In experiments on unstrained KBr (Fm-3m), the band gap is 7.4 eV. We ran evGW0@r2SCAN on rocksalt KBr (+3% uniaxial strain along [111]) and found that its calculated minimum direct energy gap is 7.682 eV.

We ran r2SCAN on MgZn4S3Se2 (No. 160) and found that its average electron effective mass is 0.18 mₑ.

When RbLi2BrCl2 (No. 71) (+1.6% uniaxial strain along [010]) is calculated with r2SCAN (remark: doubtful), the directional harmonic mean hole mass ⟨1/m_h*⟩⁻¹ is 1.537 mₑ.

When SrNi2Ga2 (I4/mmm) is calculated with PBEsol, the DOS within ~0.2 eV of E_F is 0.727 states/eV per atom.

Experimentally, unstrained YN (Fm-3m) has a volume of 14.50 Å³/atom (diffraction). We ran MACE-MPA-0+D3(BJ) (machine-learned potential) on rocksalt YN (-1% biaxial strain in the (111) plane) and found that its V/N is 14 Å³/atom.

When Li4CuBr5 (No. 160) (+2% uniaxial strain along [11-20], other dimensions held) is calculated with PBEsol, the average electron effective mass is 0.34 mₑ.

We ran r2SCAN on Ti2ZnN MAX phase (-1% biaxial strain in the (0001) plane) and found that its out-of-plane strain normal to (0001) is 0.710 %.

We ran MACE-MPA-0 (machine-learned potential) on TaV3Co4Ge4 (No. 8) and found that its V/N is 13 Å³/atom.

We ran PET-OMat-S (machine-learned potential) on Ta4Mo (No. 87) and found that its C44 is 47.64 GPa, its Hill-averaged Poisson ratio is 0.377, its aggregate compressional wave velocity V_P is 4.170 km s⁻¹, its polycrystalline shear wave velocity is 1.851 km s⁻¹ and its elastic Debye temperature θ_D is 238.5 K.

When Sr2AgAuBi2 (No. 115) is calculated with r2SCAN, the formation energy from the elements is -0.7 eV/atom.

When In3Al2PSb4 (No. 8) (+3% shear strain between [010] and [001]) is calculated with DD-RSH-CAM, the calculated electronic band gap is 0.8 eV.

We ran PBEsol on LuZrBi (No. 129) and found that its C33 is 155.7 GPa, its C44 is 28.55 GPa and its Hill-averaged Poisson ratio is 0.335.

We ran MGGAC on VFeNi4 (Cmmm) (remark: doubtful) and found that its DOS within ~0.4 eV of E_F is 0.838 states/eV per atom, its near-E_F spin polarization is -1.92 % and its maximum atom-resolved spin moment is 2.691 Bohr magnetons.

We ran PBEsol on CaLaAuCu (No. 216) and found that its calculated electronic band gap is 0.0 eV.

We ran PBEsol0 on CuOCl (No. 33) and found that its calculated minimum direct energy gap is 0.824 eV.

We ran HSE06 on Sn2BiNbO6 (No. 146) (+4.5% uniaxial strain along [11-20], other dimensions held) and found that its calculated minimum direct energy gap is 3.331 eV and its directional harmonic mean hole mass ⟨1/m_h*⟩⁻¹ is 0.637 mₑ.

When TaSn2 (No. 70) is calculated with vdW-DF-cx (remark: doubtful: it includes the strain energy of another functional's geometry), the formation energy from the elements is 0.0 eV/atom.

When Pb2Sn2HgS5 (No. 8) (+1% biaxial strain in the (001) plane) is calculated with HSE06, the calculated minimum direct energy gap is 1.079 eV, the directional harmonic mean hole mass ⟨1/m_h*⟩⁻¹ is 0.381 mₑ, the strain energy is 0.808 meV atom⁻¹ and the mean biaxial stress (tension positive) is 0.538 GPa.

When Y2BiO2 (No. 139) (+2.4% uniaxial strain along [100]) is calculated with PBEsol (remark: doubtful), the strain energy is 2.676 meV atom⁻¹.

We ran rVV10 on ScOI (No. 12) (-3% biaxial strain in the (100) plane) and found that its calculated electronic band gap is 1.8 eV.

When Hf2ZrS5Se (P3m1) is calculated with rev-vdW-DF2, the directional harmonic mean hole mass ⟨1/m_h*⟩⁻¹ is 0.303 mₑ and the median photon energy of the optical transitions is 3.310 eV.

We ran r2SCAN on Zn6Si2NF (No. 225) and found that its DOS within ~0.2 eV of E_F is 0.252 states/eV per atom.

When CaBi2ZrO6 (No. 187) is calculated with SevenNet-l3i5 (machine-learned potential), the formation energy from the elements is -2.0 eV/atom.

When AmBi (R-3m) is calculated with PBEsol, the maximum atom-resolved spin moment is 6.326 Bohr magnetons.

When K3SiF7 (P4/mbm) is calculated with SevenNet-l3i5 (machine-learned potential), the V/N is 16 Å³/atom.

We ran HSE06 on Mg3Zn3S5Se (No. 1) and found that its first-shell Mg bond distance (max.) is 2.558 Å.

We ran HSE06 on Sc6Ru4FeCo (No. 123) (+3% uniaxial strain along [100]) (remark: doubtful) and found that its V/N is 17 Å³/atom.

We ran AM05 on Mn4FePtNi4 (No. 99) (remark: doubtful: it includes the strain energy of another functional's geometry) and found that its formation energy from the elements is 0.0 eV/atom.

When Mg2MnPN4 (No. 42) is calculated with r2SCAN-L, the net spin moment is 0.0 μ_B/atom.

When Nb4ReMo (No. 65) (at 1.5 GPa) is calculated with r2SCAN, the length of lattice vector a is 4.542 Å, the cell parameter along the b axis is 9.772 Å, the length of lattice vector c is 4.544 Å, the mass density is 10.76 g/cc, the average nearest-neighbor distance ⟨d_NN⟩ is 2.761 Å and the shortest Mo–neighbor distance in the first coordination shell is 2.760 Å.

We ran r2SCAN on Ta2TiSiC4 (No. 156) (P3m1 order with 40% unlike pairs) and found that its length of lattice vector a is 3.289 Å, its length of lattice vector c is 11.04 Å, its mass density is 7.797 g/cc and its average nearest-neighbor distance ⟨d_NN⟩ is 1.992 Å.

When MnCo2Sn (Fm-3m) is measured, the ordered moment is 3.6 μB (L2_1, for Mn). We ran PBEsol on MnCo2Sn (No. 225) and found that its DOS within ~0.2 eV of E_F is 0.330 states/eV per atom, its average electron speed at the Fermi level is 5.301 10⁵ m/s, its near-E_F spin polarization is 81.94 % and its maximum atom-resolved spin moment is 3.146 Bohr magnetons.